Formula  Symmetry  Case  Functional  Result  expt.
VNi2Cu3O6  C2/m, No. 12  double counting: following, bands: r2scan, kelvin: 600, wavelength: 633  r²SCAN+DMFT at 600 K with no U on the anions  R(633 nm) from DMFT 22 %; DMFT absorption coefficient at 633 nm 12.7 per μm; E(α = 5 μm⁻¹) in DMFT (insulator) 1.3 eV; α_sol (200 nm insulator film, DMFT) 73 %  -
V4CeO12  I41/acd, No. 142  -  DFT (r2SCAN)  incompressibility 56 GPa  -
Tc2NbHf4ScO  P4/mmm, No. 123  -  DFT (r2SCAN)  V/N 17.3 Å3/atom  -
Hf2PbBaS6  P21/m, No. 11  -  HSEsol  V/N 23.2 Å3/atom  -
Ta4Ru3  R-3m  -  DFT-PBEsol  net spin moment 0.00 μ_B/atom  -
BeNaP  P63/mmc, No. 194  -  HSE06+D3  V/N 15.9 Å3/atom  -
ZnS  P42/mnm, No. 136  -  hybrid DFT (HSE06)  calculated smallest direct band-gap energy Eg,dir 3.52 eV  ZnS (sphalerite, F-43m): band gap 3.54 eV (298 K)
Sc7Y6Te8Se6  R-3, No. 148  -  DFT (r2SCAN)  net spin moment 0.00 μ_B/atom  -
Y3SbO3  Pnma  -  hybrid DFT (HSE06)  calculated smallest direct band-gap energy Eg,dir 1.34 eV  -
CuCsO  I41/acd, No. 142  temperature: 300  r²SCAN+U  largest eigenvalue of κ_lat (r2SCAN+U, phonon BTE, T = 300 K) 0.61 W m-1 K-1; directionally averaged isotopically pure lattice thermal conductivity κ_lat at room temperature from the Boltzmann transport equation with r²SCAN+U 0.49 W m-1 K-1; r2SCAN+U BTE 4ph share of heat-carrying phonon scattering at room temperature 26.1 %; r2SCAN+U BTE phonon MFP at 50% thermal conductivity accumulation at room temperature 6.5 nm; κL along a at room temperature (BTE, r2SCAN+U) 0.43 W m-1 K-1; κ_lat,b (300 K, BTE, r²SCAN+U) 0.43 W m-1 K-1  -
TcMo2W  Fm-3m, No. 225  -  DFT (r2SCAN)  G 132 GPa; Young's modulus E 344 GPa  -
CaFeCoB6  Imm2  (130) surface  DFT (r2SCAN)  γ_surf 2.11 J m⁻²  -
Ir2MgO4  Fd-3m, No. 227  temperature: 300  DFT (r2SCAN)  maximum directional lattice thermal conductivity at room temperature from the Boltzmann transport equation with r2SCAN 34.74 W m-1 K-1; average LTC at room temperature excluding isotope scattering, from r2SCAN Boltzmann transport calculations 35.06 W m-1 K-1; r2SCAN BTE 4ph share of heat-carrying phonon scattering at room temperature 3.0 %; r2SCAN BTE mean free path Λ50 at 50% thermal conductivity accumulation at room temperature 130.3 nm; lattice contribution to the thermal conductivity along a at room temperature (Boltzmann transport, r2SCAN functional) 34.74 W m-1 K-1; r2SCAN lattice thermal conductivity κL in the b direction at room temperature from the phonon Boltzmann equation 34.74 W m-1 K-1  -
rhombohedral GaLaO3  R-3c, No. 167  -  r²SCANh  V/N 11.7 Å3/atom  volume 11.91 Å³/atom (diffraction)
Be2Zn3S5  Cm, No. 8  bands: hse06, direction: fastest, kelvin: 300, field: 100, length: 50  ensemble Monte Carlo (on r²SCAN's valleys corrected by HSE06)  electron vd,max 1.57 10⁷ cm/s; electric field to reach 90% of the maximum electron drift velocity 120 kV/cm; drop in electron drift velocity from its peak to its value at twice the peak field 16 %; v_drift (electrons, F = 100 kV/cm) 1.32 10⁷ cm/s; average electron energy at 100 kV/cm 0.086 eV; electron v_avg from x = 0 to 50 nm under an applied field of 100 kV/cm 1.26 10⁷ cm/s  -
Zr2C  P42/mnm, No. 136  -  DFT (r2SCAN)  V/N 17.2 Å3/atom  -
ordered Hf0.5Zr0.5Si  Amm2, No. 38  -  DFT (r2SCAN)  V/N 17.2 Å3/atom  -
CaAs2O6  P-31m, No. 162  -  DFT (r2SCAN)  D_calc 4.59 g/cc; decomposition energy ΔEd (compound minus competing phases) -73 meV/atom; cohesive energy 4.70 eV/atom  -
ReAl7La4Sr4O24  P-43m, No. 215  -  DFT (r2SCAN)  E_form -3.28 eV/atom  -
ZnGa2SnN4  Pc  -  DFT (r2SCAN)  net spin moment 0.00 μ_B/atom  -
Sc3C4  Cmcm  -  DFT (r2SCAN)  net spin moment 0.00 μ_B/atom  -
VLiO3  P21, No. 4  -  DFT (r2SCAN)  static dielectric constant ε0 6.1  VLiO3 (C2/c): static permittivity 20 (single crystal, along c)
WMgHoLiN4  Pc, No. 7  -  DFT (r2SCAN)  G 34 GPa; Young's modulus E 92 GPa  -
Mg2YLa2  R-3m, No. 166  -  DFT-PBEsol  ω_log 8.5 meV; London magnetic penetration depth of the defect-free crystal 86 nm; clean-limit coherence length 624 nm; λ⟨ω²⟩ 60 meV²  -